C10H6As4O4 (Fmmm), +2.4% biaxial strain in the (001) plane; r²SCAN; density of states within about 0.4 eV of the Fermi level 0.050 states/eV per atom
Na2Fe2OSe2 (I4/mmm), spins up-up-down-down; BLYP; density of states within about 0.4 eV of the Fermi level 0.477 states/eV per atom; largest spin moment on one atom 3.449 μB; energy relative to the parallel start -4.199 meV per Fe atom [measured: Na2Fe2OSe2 (I4/mmm): ordered moment 3 μB (powder, for Fe, 57Fe Mössbauer hyperfine field extrapolated to 0 K)]
triclinic C11H20N2O3 (P1); r2SCAN+D3(BJ); lattice constant a 5.897 Å; lattice constant b 6.874 Å; lattice constant c 7.688 Å; density 1.295 g/cm³; mean distance to the nearest neighbour 1.127 Å; shortest distance from H to its first shell of neighbours 1.059 Å [measured: a = 6.006, b = 6.878, c = 7.972 Å (single crystal, 298 K, single-crystal X-ray diffraction, on the paper's own axes)]
rhombohedral TcAgF6 (R-3); r²SCAN; volume 14.2 Å³ per atom
tetragonal SrEu4Ag5 (P4/mmm); r²SCAN (remark: without LO-TO splitting); top optical phonon 110 cm⁻¹
tetragonal Mo8Cr (I4/mmm), biaxial ε∥ = -2%, (001) plane; PBEsol; density of states within about 0.2 eV of the Fermi level 0.646 states/eV per atom; energy relative to the unstrained cell 22.18 meV/atom; mean in-plane stress, positive in tension -12.01 GPa
In3GaAl2As5P (Cm); PBEsol+D3(BJ); hole mass (harmonic mean over directions) 0.102 m_e
monoclinic La4AgAuSn4 (Cm); PBEsol; mean distance from the Sn site to its first shell of neighbours 2.855 Å